Computed values

| Crystal | Symmetry | Case | Functional | Remark | Calculated smallest direct gap [eV] | measured |
|---|---|---|---|---|---|---|
| CaNbO₄ | P1̄ | - | r²SCAN | - | 3.580 | - |
| Li₂TlCl₃ | - | thin (010)-oriented layer, around 8 Å in thickness, indices relative to the ordered structure's axes, outermost Tl exchanged for In | HISS+SOC | - | 4.337 | - |
| AsSeCl | P3m1 | - | rev-vdW-DF2 | - | 1.112 | - |
| (112̄0)-oriented YAgSe₂ surface | P3̄m1 | 12.1-Å-thick slab | HSE06 | - | 2.497 | - |
| SrBiO₂Br | P2₁/m | - | HSEsol | - | 4.889 | - |
| (010)-oriented GaO surface | Immm | 7.9-Å-thick slab | r²SCAN | - | 2.644 | - |
| CaZnSn | F-43m | (110) surface, 7.0 Å film | r²SCAN | - | 0.171 | - |
| Ba₂PdO₃ | Immm | - | r²SCAN | - | 0.778 | - |
| ScInSnF₆ | P3 | free-standing 2D crystal, 2-layer | HSE06 | - | 3.270 | - |
| SrO | P6₃/mmc | - | HSE06 | - | 4.022 | SrO (Fm-3m): smallest direct gap 5.79 eV (at X, at an unstated temperature, by optical measurements, on a single crystal) |
| BaCuSbSe₃ | P2₁/m | - | LDA | - | 0.455 | - |
| Sn₂S₃ | P2₁/m | - | BEEF-vdW | - | 0.668 | - |
| PbCdSTe | R3m | - | HSE06@PBE | - | 1.361 | - |
| (110)-oriented Rb₂Te₅ surface | C2/m | 6.7-Å-thick slab | evGW0@r2SCAN | - | 2.814 | - |
| Sb2SeTe2 | P2/m | - | r2SCAN+D3(BJ)-ATM+SOC | doubtful: the gap is so narrow that the bands may be crossed or inverted | 0.041 | Sb2SeTe2 (alloy, R-3m): band gap 0.42 eV (98 K, FTIR) |
| (110)-oriented LiTlSe₂ surface | I4̄2d | 8.4-Å-thick slab | sX-LDA | - | 1.791 | - |